Simulation summary

hexagonal lanthanum(III) oxide, (0001) biaxial strain, ε = +2.4%; GGA-PBEsol (remark: without LO-TO splitting); highest zone-center phonon: 433 cm-1 [lab value: unstrained La2O3 (P-3m1): highest zone-centre phonon 408 cm⁻¹ (single crystal, Raman spectroscopy)]
Al2AsSb [P-4m2], -1% biaxial strain in the (001) plane; GGA-PBE (remark: without LO-TO splitting); highest zone-center phonon: 358 cm-1
TiNbMoC2 [R3m, no. 160]; r²SCAN (remark: without LO-TO splitting); highest zone-center phonon: 627 cm-1
TiMoN2 [P-6m2, no. 187]; PET-OMAD-S (machine-learned potential) (remark: without LO-TO splitting); highest zone-center phonon: 605 cm-1
AuBiIn [F-43m]; PET-OMat-S (machine-learned potential) (remark: without LO-TO splitting); highest zone-center phonon: 88 cm-1
Si2GeSn [Pmm2, no. 25], (001) biaxial strain, ε = +2.25%; r²SCAN (remark: without LO-TO splitting); highest zone-center phonon: 429 cm-1
CsCl-type LiAg; PBE+D3(BJ) (remark: without LO-TO splitting); highest zone-center phonon: 354 cm-1
Mo3Ag [Pm-3m, no. 221]; GGA-PBEsol (remark: without LO-TO splitting); highest zone-center phonon: 237 cm-1
CdPdF6 [R-3, no. 148]; GGA-PBEsol (remark: without LO-TO splitting); highest zone-center phonon: 575 cm-1
InAl2P2As [P3m1, no. 156]; GGA-PBEsol (remark: without LO-TO splitting); highest zone-center phonon: 416 cm-1
Ga2PSb [P3m1]; PET-OMAD-S (machine-learned potential) (remark: without LO-TO splitting); highest zone-center phonon: 329 cm-1
cubic perovskite potassium tantalum oxide, (001) biaxial strain, ε = +1.2%; GGA-PBEsol (remark: without LO-TO splitting); highest zone-center phonon: 533 cm-1 [lab value: unstrained KTaO3 (Pm-3m): highest zone-centre phonon 543 cm⁻¹ (powder, 300 K, infrared reflectivity)]
AgCuAl2 [P-6m2, no. 187]; PET-OMAD-S (machine-learned potential) (remark: without LO-TO splitting); highest zone-center phonon: 282 cm-1
TiSiC2 [P-4m2]; PET-MAD-S 1.6 (machine-learned potential) (remark: without LO-TO splitting); highest zone-center phonon: 749 cm-1
B1 rubidium iodide; GGA-PBEsol (remark: without LO-TO splitting); highest zone-center phonon: 74 cm-1 [lab value: RbI (Fm-3m): highest zone-centre phonon 76 cm⁻¹ (film, far-infrared transmission)]
alpha-aluminum trifluoride [R-3c, no. 167]; GGA-PBEsol (remark: without LO-TO splitting); highest zone-center phonon: 694 cm-1
B2 TiRu; MACE-MPA-0 (machine-learned potential) (remark: without LO-TO splitting); highest zone-center phonon: 209 cm-1
LiZnF3 [Pm-3m]; GGA-PBEsol (remark: without LO-TO splitting); highest zone-center phonon: 495 cm-1
B1 lithium fluoride; GGA-PBEsol (remark: without LO-TO splitting); highest zone-center phonon: 315 cm-1 [lab value: highest zone-centre phonon 305.2 cm⁻¹]
marcasite-type FeSe2 [Pnnm]; PET-OMAD-S (machine-learned potential) (remark: without LO-TO splitting); highest zone-center phonon: 304 cm-1
cubic cadmium(II) fluoride; GGA-PBEsol (remark: without LO-TO splitting); highest zone-center phonon: 301 cm-1 [lab value: highest zone-centre phonon 315 cm⁻¹ (300 K, Raman scattering)]
PbF2 (lead difluoride) [Fm-3m, no. 225]; GGA-PBEsol (remark: without LO-TO splitting); highest zone-center phonon: 249 cm-1 [lab value: highest zone-centre phonon 257 cm⁻¹ (300 K, Raman scattering)]
Al3N2P [Imm2, no. 44]; PET-OMAD-S (machine-learned potential) (remark: without LO-TO splitting); highest zone-center phonon: 651 cm-1
TaNbP2 [P-6m2, no. 187]; GGA-PBEsol (remark: without LO-TO splitting); highest zone-center phonon: 404 cm-1
tetragonal yttrium dicarbide, uniaxial strain ε = -2% along [001]; r²SCAN (remark: without LO-TO splitting); highest zone-center phonon: 1720 cm-1
RuAgCu2 [P3m1, no. 156]; r²SCAN (remark: without LO-TO splitting); highest zone-center phonon: 241 cm-1
rock-salt titanium mononitride, uniaxial strain ε = -3.6% along [110]; GGA-PBEsol (remark: without LO-TO splitting); highest zone-center phonon: 576 cm-1
MoSi2-type Ti2Pd, (001) biaxial strain, ε = -0.75%; GGA-PBEsol (remark: without LO-TO splitting); highest zone-center phonon: 316 cm-1
tetragonal strontium disilicide; PET-OMAD-S (machine-learned potential) (remark: without LO-TO splitting); highest zone-center phonon: 437 cm-1
MgZnO2 [R-3m, no. 166], (11-20) biaxial strain, ε = +1.5%; GGA-PBEsol (remark: without LO-TO splitting); highest zone-center phonon: 522 cm-1
YAu [Pm-3m, no. 221], in the ScAu lattice; GGA-PBEsol (remark: without LO-TO splitting); highest zone-center phonon: 164 cm-1
AgAl5 [P2/m, no. 10]; r²SCAN (remark: without LO-TO splitting); highest zone-center phonon: 332 cm-1